When GeO2 (P42/mnm) is measured, the volume is 9.26 Å³/atom (diffraction). At the PET-MAD-S 1.6 (machine-learned potential) level, cristobalite-type germania in P41212, tetragonal shows a volume per atom of 14.7 A^3/atom.

According to MACE-MPA-0 (machine-learned potential), Y4SiO8 in C2/m has a heat of formation of -3.34 eV per atom.

At the r²SCAN+rVV10 level, C6H10BrNO2 in P-1, triclinic shows a calculated direct band gap of 4.981 eV.

At the LDA level, MoCu in Pm-3m, cubic shows a density of electronic states g(E) within roughly 0.2 eV on either side of the Fermi level of 1.171 states/eV per atom and an average band velocity magnitude at E_F of 4.353 10⁵ m/s.

According to PET-OMat-S (machine-learned potential), Pt2Pd3Si4 in P3m1, trigonal has an elastic modulus C44 of 36.62 GPa, a Poisson's ratio (Voigt–Reuss–Hill average) of 0.419, a longitudinal sound speed in the polycrystalline material of 4.053 km/s, a polycrystalline shear wave velocity of 1.513 km/s and a θ_D from the mean sound velocity of 201.2 K.

According to rev-vdW-DF2, epsilon-oxygen (6 GPa) (remark: doubtful) has an average nearest-neighbour interatomic distance of 1.212 angstrom.

At the HSE06+D3(BJ) level, C12H12CrO6 in R3 shows a calculated direct band gap of 4.421 eV.

At the r²SCAN+D3(BJ) level, C2BrNO in P-1 (on the lattice of C2ClNO) shows a calculated direct band gap of 2.825 eV.

According to r²SCAN+rVV10, Ti2Ir2Co2MgGa in P-4m2, tetragonal has a density of electronic states g(E) within roughly 0.2 eV on either side of the Fermi level of 0.317 states/eV per atom, a spin polarisation near the Fermi level of 73.31 % and a largest local magnetic moment (spin contribution) of 1.113 μB.

According to HSE06+D3, SnH7N3O3 in P21/c has a density of 2.316 g/cm3, an average nearest-neighbour interatomic distance of 1.273 angstrom, a lattice parameter along the a axis of 4.501 angstrom, a lattice parameter b of 12.45 angstrom, a lattice parameter c of 11.07 angstrom and a β (conventional cell) of 93.94 degrees.

According to PBEsol, Mn2CoAl in F-43m, cubic (remark: doubtful) has a largest local magnetic moment (spin contribution) of 2.417 μB.

According to LDA, YMn2Ga2 in I4/mmm, tetragonal (remark: not the ground state) has a density of electronic states g(E) within roughly 0.2 eV on either side of the Fermi level of 0.872 states/eV per atom, a spin polarisation near the Fermi level of -2.78 %, a largest local magnetic moment (spin contribution) of 2.031 μB, an E_MCA (positive: easy axis, negative: easy plane) of 0.141 meV atom⁻¹, a MCA energy density (+ easy axis, − easy plane) of 1.426 MJ/m³ and an element-resolved orbital moment for the most magnetic element of 0.027 μB.

According to MACE-MPA-0 (machine-learned potential), Cd2Zn2SeTe3 in P-4m2, tetragonal (remark: without LO-TO splitting) has a highest Γ-point phonon frequency of 190 1/cm.

At the MACE-MPA-0 (machine-learned potential) level, Co2PdNi4 in I4mm, tetragonal shows an elastic modulus C44 of 131.7 GPa, a Poisson's ratio (Voigt–Reuss–Hill average) of 0.293, a longitudinal sound speed in the polycrystalline material of 6.035 km/s, a polycrystalline shear wave velocity of 3.265 km/s and a θ_D from the mean sound velocity of 478.2 K.

In the lab, unstrained EuFCl (PbFCl type, P4/nmm) shows a = 4.118 Å. According to PBEsol, EuFCl in P4/nmm, tetragonal (+2% strain applied along the [001] axis) has a lattice parameter along the a axis of 3.981 angstrom, a lattice parameter c of 7.042 angstrom, a density of 6.142 g/cm3, an average nearest-neighbour interatomic distance of 2.650 angstrom, a min. Cl–1NN distance of 3.003 angstrom and a maximum distance from Cl to its first-shell neighbors of 3.461 angstrom.

At the DSH level, SbN9 in R-3 shows a calculated direct band gap of 5.052 eV.

At the r²SCAN+D3(BJ) level, CBr2Se4 in Pna21 (-0.75% uniaxial strain along [010]) (remark: doubtful: it relaxed to a cell whose proportions differ from the given one's by over 8%) shows a directionally averaged hole effective mass (harmonic mean) of 3.240 m0, an energy relative to the unstrained structure of 0.061 meV atom⁻¹ and a uniaxial normal stress (compression negative) of -0.105 GPa.

At the HISS+SOC level, Ta4IrCu3 in Pmmm (+0.75% uniaxial strain along [010]) shows a density of electronic states g(E) within roughly 0.2 eV on either side of the Fermi level of 0.606 states/eV per atom, an energy relative to the unstrained structure of 0.304 meV atom⁻¹ and a uniaxial normal stress (compression negative) of 0.628 GPa.

According to PBEsol, TiMn2Pt in P4/mmm (spins up-down-up-down) has an average nearest-neighbour interatomic distance of 2.649 angstrom.

According to PBEsol, Cd3Zn2Se4Te in R3m, rhombohedral has an incompressibility of 52 GPa.

At the PET-MAD-S 1.6+D3(BJ) (machine-learned potential) level, Rb2LiPF6 in Fm-3m, cubic shows a volume per atom of 13.8 A^3/atom.

At the PBEsol level, ScU3Cu8Si8 in I4mm (+1.5% biaxial strain in the (001) plane) shows a net spin moment of 0.31 μB/atom.

At the r2SCAN level, Sc2O3 in C2/m (+1.2% shear strain between [001] and [010]) shows an average electron effective mass of 2.57 m0.

According to MS0, Ag2CdSiSe4 in I-42m, tetragonal has a calculated direct band gap of 0.804 eV.